At the hybrid DFT (HSE06) level, Rb2SiS3 (C2/m) shows a calculated direct band gap of 4.00 eV and a bandgap calculated with spin–orbit coupling (SOC) of 3.92 eV.
According to hybrid DFT (HSE06), monoclinic LaC$_{2}$IO$_{6}$ (#15) has a calculated direct band gap of 3.87 eV.
At the hybrid DFT (HSE06) level, monoclinic mercury neptunium oxide Hg$_{2}$NpO$_{4}$ (#14) shows a calculated direct band gap of 2.97 eV.
In the lab, Na2Ga2GeS6 (Fdd2) shows a band gap of 3.29 eV (orthorhombic). At the hybrid DFT (HSE06) level, Na2Ga2GeS6 (Fdd2) shows a calculated direct band gap of 3.85 eV and a bandgap calculated with spin–orbit coupling (SOC) of 3.85 eV.
Measurements on AlSnO(BO3) (Pnma) find a band gap of 3.69 eV (powder, UV/Vis diffuse reflectance). According to hybrid DFT (HSE06), orthorhombic AlSnO(BO$_{3}$) (#62) has a calculated direct band gap of 3.74 eV, a crystallographic density D$_{x}$ of 4.59 g cm⁻³ and an energy relative to competing phases of -9 meV atom⁻¹.
Experiment gives Bi2TeSe2 (R-3m) a density of 7.94 g/cm³ (tetradymite structure, from X-ray cell). Experiment gives Bi2TeSe2 (alloy, R-3m) a band gap of 0.25 eV (ARPES at 10-80 K). At the HSE06+D3 level, tetradymite-type Bi$_{2}$TeSe$_{2}$ shows a calculated direct band gap of 1.04 eV, a bandgap calculated with spin–orbit coupling (SOC) of 0.11 eV, a crystallographic density D$_{x}$ of 8.07 g cm⁻³ and an energy relative to competing phases of 39 meV atom⁻¹.
At the hybrid DFT (HSE06) level, cubic RhPSe (#198) shows a calculated direct band gap of 2.11 eV.
According to DFT (r2SCAN), monoclinic Na$_{2}$BeB$_{2}$O$_{5}$ (#15) has a calculated direct band gap of 5.67 eV.
According to hybrid DFT (HSE06), tetragonal Cu$_{2}$GaBSe$_{4}$ (#82) has a calculated direct band gap of 2.12 eV, a crystallographic density D$_{x}$ of 5.57 g cm⁻³ and an energy relative to competing phases of 9 meV atom⁻¹.
At the DFT (r2SCAN) level, orthorhombic SiSe (silicon monoselenide) (#36) shows a calculated direct band gap of 0.61 eV.
As measured, BaY2NiO5 (Immm) has a band gap of 2.3 eV (photoemission and inverse photoemission). At the r2SCANh level, BaY2NiO5 (Immm) shows a calculated direct band gap of 3.34 eV, a crystallographic density D$_{x}$ of 6.17 g cm⁻³ and an energy relative to competing phases of 8 meV atom⁻¹.
According to hybrid DFT (HSE06), Zn(C4H6N2)(HPO3) (P212121) has a calculated direct band gap of 6.04 eV.
According to DFT (r2SCAN), orthorhombic LiScGeO$_{4}$ (#62) has a calculated direct band gap of 4.79 eV.
At the hybrid DFT (HSE06) level, K2P3 (Fmmm) shows a calculated direct band gap of 1.27 eV.
At the hybrid DFT (HSE06) level, cubic mercury niobium oxide Hg$_{2}$Nb$_{2}$O$_{7}$ (#227) shows a calculated direct band gap of 2.63 eV.
At the hybrid DFT (HSE06) level, monoclinic Ge(TeO$_{3}$)$_{2}$ (#14) shows a calculated direct band gap of 5.47 eV and a bandgap calculated with spin–orbit coupling (SOC) of 5.32 eV.
Experiment gives Bi2OS2 (P4/nmm) a band gap of 0.99 eV (tetragonal layered, CeOBiS2 type, powder, diffuse reflectance) and an optical gap of 0.99 eV (from a Tauc plot that assumes a direct transition, at an unstated temperature, by diffuse reflectance, on a powder). At the hybrid DFT (HSE06) level, tetragonal Bi$_{2}$OS$_{2}$ (#129) shows a calculated direct band gap of 1.28 eV and a bandgap calculated with spin–orbit coupling (SOC) of 0.65 eV.
According to r2SCANh, rhombohedral ordered GeTe$_{0.5}$Se$_{0.5}$ (#166) has a calculated direct band gap of 0.50 eV, a crystallographic density D$_{x}$ of 6.02 g cm⁻³ and an energy relative to competing phases of 122 meV atom⁻¹.
According to hybrid DFT (HSE06), pyrochlore gadolinium ruthenate has a calculated direct band gap of 1.77 eV and a bandgap calculated with spin–orbit coupling (SOC) of 1.56 eV.
At the hybrid DFT (HSE06) level, rhombohedral aluminum germanide Al$_{6}$Ge$_{5}$ (#167) shows a calculated direct band gap of 1.13 eV and a bandgap calculated with spin–orbit coupling (SOC) of 0.78 eV.
Experimentally, Mg2GeO4 (spinel, Fd-3m) has an optical gap of 5.1 eV (film, spectroscopic ellipsometry). According to hybrid DFT (HSE06), Mg2GeO4 (Imma) has a calculated direct band gap of 4.92 eV.
At the hybrid DFT (HSE06) level, La3BiO6 (P21/m) shows a calculated direct band gap of 4.09 eV, a bandgap calculated with spin–orbit coupling (SOC) of 4.04 eV, a crystallographic density D$_{x}$ of 6.50 g cm⁻³ and an energy relative to competing phases of 6 meV atom⁻¹.
In the lab, Sc(OH)3 (Im-3) shows a density of 2.65 g/cm³. According to hybrid DFT (HSE06), rhombohedral Sc(OH)$_{3}$ (scandium hydroxide) (#148) has a calculated direct band gap of 7.23 eV, a crystallographic density D$_{x}$ of 2.61 g cm⁻³ and an energy relative to competing phases of 5 meV atom⁻¹.
According to hybrid DFT (HSE06), tetragonal silver mercury indium selenide AgHg$_{2}$InSe$_{4}$ (#121) has a calculated direct band gap of 0.34 eV and a bandgap calculated with spin–orbit coupling (SOC) of 0.25 eV.
According to hybrid DFT (HSE06), tetragonal ordered CdTe$_{0.25}$Se$_{0.75}$ (#121) has a calculated direct band gap of 1.47 eV and a bandgap calculated with spin–orbit coupling (SOC) of 1.28 eV.
According to hybrid DFT (HSE06), AgAlSiSe4 (I-4) has a calculated direct band gap of 3.28 eV.
According to hybrid DFT (HSE06), ZnTiNb2O8 (P2) has a calculated direct band gap of 4.20 eV and a bandgap calculated with spin–orbit coupling (SOC) of 4.13 eV.
According to hybrid DFT (HSE06), AgAlP2S6 (C2) has a calculated direct band gap of 3.17 eV.
At the hybrid DFT (HSE06) level, AlSiTe3 (P-31m) shows a calculated direct band gap of 1.98 eV, a crystallographic density D$_{x}$ of 4.61 g cm⁻³ and an energy relative to competing phases of 4 meV atom⁻¹.
At the hybrid DFT (HSE06) level, tetragonal cadmium indium fluoride CdIn$_{2}$F$_{4}$ (#139) shows a calculated direct band gap of 3.50 eV.
At the hybrid DFT (HSE06) level, Sb2O2(SeO3) (Aem2) shows a calculated direct band gap of 3.90 eV and a bandgap calculated with spin–orbit coupling (SOC) of 3.71 eV.
At the HSE06+D3 level, monoclinic barium tin oxide BaSn$_{2}$O$_{3}$ (#15) shows a calculated direct band gap of 2.12 eV, a bandgap calculated with spin–orbit coupling (SOC) of 1.64 eV, a crystallographic density D$_{x}$ of 5.87 g cm⁻³ and an energy relative to competing phases of 129 meV atom⁻¹.